Calculations on manganese dibromide [R-3m] with r2SCAN+rVV10 yield a mass density of 4.48 g/cm^3 and a cohesive energy of 3.36 eV/atom. In experiments on MnBr2 (CdI2 type, P-3m1), the density is 4.385 g/cm³ (298 K, pycnometry in toluene). In experiments on MnBr2 (P-3m1), the cohesive energy is 3.09 eV per atom (heats of formation).

With PBEsol, we obtain for CsAgWO4 [I-4] a mass density of 5.33 g/cm^3.

Calculations on Sc3B5C [Cmcm] with r2SCAN yield a ΔEf of -0.85 eV/atom.

Calculations on TiW2MoC4 [P63/mmc] with r2SCAN yield a mass density of 11.35 g/cm^3, a decomposition energy (negative if stable) of 8 meV atom⁻¹, a cohesive energy of 7.48 eV/atom and a N(EF) of 0.15 per eV per atom.

Calculations on AgNiF3 [R-3] with r2SCAN (remark: the magnetic order is undecided) yield a highest magnetic moment on any atom of 1.71 Bohr magnetons, a magnetisation μ0M of 0.00 T and an energy gain of the FM state over the most stable alternative spin configuration of 0.0 meV per magnetic atom.

With r2SCAN, we obtain for YbPt2 [Fd-3m] a net magnetization of 0.00 μ_B/atom.

Calculations on Li2PdF6 [P42/mnm] with r2SCAN+rVV10 yield a ΔEf of -2.32 eV/atom.

Calculations on Cs2CrI4 [P21/m] with r2SCAN+rVV10 yield a mass density of 4.25 g/cm^3, a decomposition energy (negative if stable) of 72 meV atom⁻¹ and a cohesive energy of 2.81 eV/atom.

With r2SCAN+U, we obtain for NaCrF4 [P21/c] a volume per atom of 12.4 Å3/atom. As measured, NaCrF4 (P21/c) has a volume of 12.66 Å³/atom (diffraction).

With r2SCAN+U, we obtain for K3Mn2F7 [I4/mmm] a mass density of 3.17 g/cm^3 and a decomposition energy (negative if stable) of 0 meV atom⁻¹.

Calculations on ZrNi4Si2 [P42/mnm] with r2SCAN yield a net magnetization of 0.00 μ_B/atom.

With r2SCAN, we obtain for Sr2YOsO6 [P21/c] a spontaneous weak-ferromagnetic magnetisation μ_0M of 5.4 mT.